GGA-PBEsol gives Ta2O5 (tantalum pentoxide) (space group Pmmn, orthorhombic) ((001)-plane biaxial strain: -3%) an average volume per atom of 13.3 Å³ per atom. In experiments on unstrained Ta2O5 (Pmmm), the volume is 12.73 Å³/atom (diffraction). GAM predicts that Mn3Ru (space group Pm-3m, cubic) (remark: doubtful) has a K0 of 267 GPa. DFT-LDA gives Fe4Al3 (space group I4/mmm, tetragonal) (ε_[001] = +3%, uniaxial) an electronic DOS in a window of about ±0.2 eV centered on the Fermi energy of 0.739 states/eV per atom, a spin polarization near the Fermi level of -14.91 % and a largest local spin magnetic moment μ_spin of 2.027 Bohr magnetons. r²SCAN predicts that ordered Ti0.5Zr0.5Zn (space group P4/mmm, tetragonal) (in the unit cell of ScZrZn2) has a mean nearest-neighbor separation of 2.834 angstrom and a mean bond length between the Ti site and its 8 nearest neighbours of 2.786 angstrom. GGA-PBEsol predicts that Ni3Sn2Pb (space group R32, rhombohedral) has a K0 of 120 GPa. GGA-PBEsol gives V2PdCuS4 (space group P-3m1, trigonal) (remark: without LO-TO splitting) a highest-frequency Γ mode without LO–TO splitting of 539 cm^-1. PET-MAD-S 1.6 (machine-learned potential) gives TiMo2Al (space group Ama2, orthorhombic) (remark: without LO-TO splitting) a highest-frequency Γ mode without LO–TO splitting of 346 cm^-1. r²SCAN predicts that Sc3Hf2AlRh6 (space group Immm, orthorhombic) ((010)-plane biaxial strain: -3.6%) has a lattice parameter along the a axis of 4.382 angstrom, a lattice parameter b of 6.720 angstrom, a unit cell dimension c of 13.12 angstrom, a calculated density of 9.767 g/cm³, a mean nearest-neighbor separation of 2.719 angstrom and a minimum distance from Al to its nearest neighbors of 2.739 angstrom. GGA-PBEsol gives ScGaAl2N4 (space group P3m1, trigonal) (uniaxial [0001] strain of -1.5%, laterally clamped) a strain energy per atom of 2.633 meV per atom and a uniaxial stress (+ tensile, − compressive) of -4.453 GPa. HSE predicts that TaIrNi (space group Imm2, orthorhombic) has a computed bandgap energy of 0.00 eV. r²SCAN predicts that K3F2Cl (space group P-3m1, trigonal) has a lowest zone-center optical phonon frequency (negative if imaginary) of 87.63 cm^-1, an average κL at 300 K of 2.228 W m⁻¹ K⁻¹, a lattice thermal conductivity perpendicular to the c axis at 300 K of 2.094 W m⁻¹ K⁻¹, a lattice thermal conductivity κL along c at 300 K of 2.497 W m⁻¹ K⁻¹ and an average κL at 300 K (isotopically pure) of 2.236 W m⁻¹ K⁻¹. PET-MAD-S 1.6 (machine-learned potential) predicts that Al6SbAsTe4 (space group C2/m, monoclinic) has a polycrystalline shear modulus in the Voigt-Reuss-Hill approximation of 42.75 GPa, a Hill-averaged Young's modulus of 105.3 GPa, a highest Gamma-point phonon wavenumber of the calculated cell of 309.4 cm^-1, a mixing energy relative to Al3SbTe2 and Al3AsTe2 in the Immm structure of 2.354 meV per atom, a Poisson's ratio (Voigt–Reuss–Hill average) of 0.232 and a longitudinal wave speed cL in a polycrystal of 4.854 km/s.